Computed values

Compound; Space group; System; Method; Volume [Å³/atom]; experiment
Sc₃Ga₂N₅; No. 166; -; GGA-PBEsol; 10.4; -
Cd2HgSe3; Cc; -; HSEsol; 28.1; -
LaY₂LuO₆; No. 156; (0001) in-plane biaxial strain of -1.5%; WC; 13.7; -
BeCd₂ZnTe₄; No. 160; (0001) in-plane biaxial strain of +2%; r²SCAN; 31.1; -
MgZn4STe4; I-4; -; r²SCAN; 27.4; -
MgCdSe₂; No. 8; at 1 gigapascals; LDA+U; 25.9; -
In₃AlP₃As; No. 38; (010) in-plane biaxial strain of +2.4%; r²SCAN; 25.8; -
Mg₇S₅SeTe; No. 160; -; MACE-MPA-0 (machine-learned potential); 19.3; -
CaTiO₃; No. 74; -; PET-OMAD-S (machine-learned potential); 11.1; CaTiO3 (Pnma): volume 11.18 Å³/atom (diffraction)
SrSn₃S₄; No. 166; -; SevenNet-0 (machine-learned potential); 25.9; -
MgLaNO; No. 123; -; LAK; 15.7; -
Ca2InGaN2; P4mm; at 3 GPa; GGA-PBEsol; 16.1; -